Computed values

| crystal | symmetry | case | method | computed VBM–CBM gap [eV] | experiment |
|---|---|---|---|---|---|
| CsCl-type CsI | Pm-3m | at 2 GPa | GW (G0W0@PBE) | 5.8 | CsI (Pm-3m) at ambient pressure: band gap 6.2 eV |
| ScGaSi2O7 | C2 | at 15 GPa | B3LYP | 6.9 | - |
| tetragonal Sc<sub>4</sub>InN<sub>5</sub> | I4/m | (001)-plane biaxial strain: +2% | DFT (r2SCAN) | 1.3 | - |
| orthorhombic SnGeS<sub>2</sub> | Cmc2<sub>1</sub> | - | HSE06@PBE | 1.3 | - |
| hexagonal Ag<sub>3</sub>Cd | P6<sub>3</sub>/mmc | - | revPBE+D3(BJ) | 0.0 | - |
| Y3GaN4 | P-43m | on the lattice of Y3ScN4 | DFT-PBE | 0.4 | - |
| tetragonal PbZnO<sub>2</sub> | P4mm | at 6 GPa | HSE06@PBE | 2.2 | - |
| monoclinic SiMo<sub>4</sub>Ge<sub>7</sub> | Pm | (001)-plane biaxial strain: +0.5% | DFT (r2SCAN) | 0.0 | - |
| B20 RuSi | - | - | PBEsol0 | 1.4 | band gap 0.31 eV (activated resistivity) |
| WMoO<sub>6</sub> | - | nanosheet | hybrid DFT (HSE06) | 2.5 | - |
| cubic HfTiO<sub>4</sub> | F-43m | - | GW (G0W0@PBE) | 6.3 | HfTiO4 (orthorhombic, Pbcn): optical gap 3.42 eV (film, annealed, indirect allowed transition, XPS Hf:Ti 0.38:0.62, optical absorption) |
| monoclinic BAl<sub>3</sub>As<sub>4</sub> | Pm | - | PBE+D3 | 0.5 | - |